Computed values

We ran SevenNet-l3i5 (machine-learned potential) on Ga4N (Pm-3m) and found that its volume per atom is 15.3 Å^3/atom.
When BaSrF2Cl2 (Imma) (+1% uniaxial strain along [010]) is calculated with PBE, the volume per atom is 22.4 Å^3/atom.
Measurements on NaMgF3 (Pnma) find a volume of 11.15 Å³/atom (50 K, diffraction). We ran PBEsol on NaMgF3 (Pnma) and found that its volume per atom is 11.2 Å^3/atom.
We ran PBEsol on PdNiSi2 (P2_1) (-0.75% uniaxial strain along [001]) and found that its volume per atom is 12.6 Å^3/atom.
In experiments on ZrTiSe4 (P2/m), the volume is 23.13 Å³/atom (diffraction). We ran r2SCAN on ZrTiSe4 (P-4m2) and found that its volume per atom is 22.8 Å^3/atom.
As measured, unstrained SiSe2 (Ibam) has a volume of 28.28 Å³/atom (diffraction). We ran r2SCAN+rVV10 on orthorhombic SiSe2 (Ibam) (-1.5% biaxial strain in the (001) plane) and found that its volume per atom is 27.1 Å^3/atom.
When AlBN2 (P-4m2) (-2% biaxial strain in the (100) plane) is calculated with r2SCAN, the volume per atom is 7.8 Å^3/atom.
We ran PET-MAD-S 1.6 (machine-learned potential) on LiScN2Br2 (P2_1/c) and found that its volume per atom is 23.6 Å^3/atom.
When Sm2NbVO8 (I-4) is calculated with PBEsol, the volume per atom is 12.5 Å^3/atom.
We ran MACE-MPA-0 (machine-learned potential) on Pb3ZrTi2O9 (Pmm2) (+0.75% uniaxial strain along [100]) (remark: doubtful: it relaxed to a cell whose proportions differ from the given one's by over 8%) and found that its volume per atom is 14.8 Å^3/atom.
Experimentally, Li2Ga (Cmcm) has a volume of 15.83 Å³/atom (diffraction). When Li2Ga (P6_3/mmc) is calculated with PBE (remark: doubtful), the volume per atom is 16.1 Å^3/atom.
When Sn4GeS3Te2 (R3m) (-0.5% biaxial strain in the (0001) plane) is calculated with PBE, the volume per atom is 27.1 Å^3/atom.
We ran PBEsol on Ge2BiSb3Te8 (Cm) (at 4 GPa) and found that its volume per atom is 27.4 Å^3/atom.
We ran PBEsol on GeSb2Se2Te2 (I-4m2) and found that its volume per atom is 28.5 Å^3/atom.
We ran PBE on In4Ga4P5As3 (Cm) (+0.8% uniaxial strain along [010]) and found that its volume per atom is 24.7 Å^3/atom.
We ran LDA on NbTiN2 (P4/mmm) and found that its volume per atom is 9.8 Å^3/atom.